DFT results

| crystal | symmetry | theory | volume [Å³/atom] | lab value |
|---|---|---|---|---|
| ScFe2Ga | I4/mmm | DFT (r2SCAN) | 15 | - |
| Mg3Sb2 | P-3m1 | DFT (r2SCAN) | 26 | volume = 26.18 Å³/atom (diffraction) |
| ScHf3Zr2CuTe2 | Amm2 | r2SCAN+rVV10 | 21 | - |
| BaLaNbVO6 | I-4 | DFT (r2SCAN) | 13 | - |